Computed values

When Mo0.5W0.5Se2 (monolayer, P63/mmc) is measured, the optical gap is 1.57 eV (monolayer, 300 K, photoluminescence). When WMoSe4 (alloy, P63/mmc) is measured, the smallest direct gap is 1.6 eV (80 K, reflectance). When WMoSe4 (P-6m2) is calculated with GW (G₀W₀@r²SCAN), the calculated least direct gap is 1.74 eV, the quasiparticle weight at valence top is 0.75, the quasiparticle weight at conduction bottom is 0.76, the calculated band gap with spin-orbit coupling is 1.27 eV and the calculated least direct gap with spin-orbit coupling is 1.49 eV.
We ran r²SCAN on TiV3Ga2C2 (P3m1) and found that its field gradient Vzz (Ti) is 2.53 ×10²¹ V/m², its field gradient's asymmetry (Ti) is 0.00, its quadrupole coupling size (Ti) is 15.1 MHz and its highest NQR line (Ti) is 3.24 MHz.
When Rb₃LaF₇ (#8) is calculated with r²SCAN, the volume is 21.5 Å³/atom.
We ran r²SCAN+rVV10 on C₁₂H₁₄CdN₄O₇S (#9) and found that its calculated band gap is 2.69 eV.
We ran r²SCAN on U₄FeGa₁₂ (#229) and found that its volume is 18.6 Å³/atom.
We ran r²SCAN on BaPd₉Ge₂ (#141) and found that its permittivity at 633 nm (ε1) is -5.3 and its permittivity at 633 nm (ε2) is 23.
We ran r²SCAN+rVV10 on CH₃NdO₇S (#76) and found that its hole mass (in the ab plane) is 6.0 m_e and its hole mass (along c) is 2.5 m_e.
We ran r²SCAN shifted to the HSE06 gap on sinnerite (Cu₆As₄S₉) and found that its refractive index at 589 nm (at 43° from b) is 3.81, its refractive index at 589 nm (at 47° from b) is 4.00 and its refractive index at 589 nm (at 32° from a) is 4.07.